BaIr2Sn5 (Immm); PBEsol; volume: 24.6 Å³/atom
TiNbW₂C₃ (Cm, no. 8); PBEsol; volume: 11.4 Å³/atom
Ba<sub>3</sub>Ga<sub>2</sub>Ge<sub>2</sub> (Immm, orthorhombic); HISS; volume: 31.1 Å³/atom
CoGe<sub>2</sub>Ni<sub>2</sub>W (P4mm, tetragonal); PET-OMat-S (machine-learned potential); volume: 13.3 Å³/atom
InAl7N2P6 (Pmm2), -1.2% uniaxial strain along [010]; r²SCAN; volume: 18.0 Å³/atom
Al5InP2As4 (P3m1), +2% uniaxial strain along [1-100]; GFN1-xTB (tight binding); volume: 22.4 Å³/atom
Ta4Cr3C7 (R3), spins parallel; PBEsol; volume: 10.0 Å³/atom
manganese(II) telluride (F-43m, cubic), (111) biaxial strain, ε = +0.75%; MACE-MPA-0 (machine-learned potential); volume: 33.3 Å³/atom; vs measured: unstrained MnTe (P63/mmc): volume = 26.62 Å³/atom (diffraction)
AuLiRb₂H₆ (I4/mmm), -0.5% strain applied along the [100] axis; HSE06; volume: 16.5 Å³/atom
Co4InSn2Sb (I4/mmm); r²SCAN; volume: 17.0 Å³/atom
Al<sub>5</sub>NbNiTa (Pmm2, orthorhombic); r²SCAN; volume: 15.2 Å³/atom
TiTaPt2AlCu3 (Pmm2), -3% biaxial strain in the (001) plane; PBEsol; volume: 13.8 Å³/atom
Fe5Co3PtNi (P4mm), -0.5% uniaxial strain along [110]; MACE-MPA-0 (machine-learned potential) (remark: doubtful: it relaxed to a cell whose proportions differ from the given one's by over 8%); volume: 12.2 Å³/atom
InGaAlSe3 (Cm); r²SCAN+D3(BJ); volume: 26.4 Å³/atom
beta-mercuric sulfide; r²SCAN; volume: 26.2 Å³/atom; vs measured: volume = 25.05 Å³/atom (diffraction)
AlAu<sub>4</sub>Ga<sub>3</sub>Zr<sub>4</sub> (P-43m, cubic), uniaxially strained by +1% along [001]; LDA+SOC; volume: 19.7 Å³/atom
CaP<sub>4</sub>Sc<sub>2</sub>Ti (P2/m, monoclinic); PBEsol; volume: 18.3 Å³/atom
AuPt<sub>3</sub>Sn<sub>8</sub> (R-3, rhombohedral), 3 GPa; r²SCAN; volume: 23.2 Å³/atom
GeHfN<sub>2</sub>O (Cc, monoclinic), (001) biaxial strain, ε = -0.5%; HSE06; volume: 16.9 Å³/atom
Ba<sub>3</sub>GaIn<sub>2</sub>Mg<sub>3</sub> (P-62m, hexagonal), (11-20) biaxial strain, ε = +2%; SevenNet-0 (machine-learned potential); volume: 33.5 Å³/atom
Hg<sub>2</sub>SbZr (I-4m2, tetragonal), (001) biaxial strain, ε = -2.4%; PET-MAD-S 1.6 (machine-learned potential); volume: 21.6 Å³/atom
AgAsCdS<sub>4</sub> (I-4, tetragonal); r²SCAN; volume: 25.4 Å³/atom
AlNi<sub>2</sub>Pt<sub>3</sub> (Cmmm, orthorhombic); HISS (remark: doubtful); volume: 13.7 Å³/atom
Pt7Ge (Fm-3m); SCAN; volume: 14.8 Å³/atom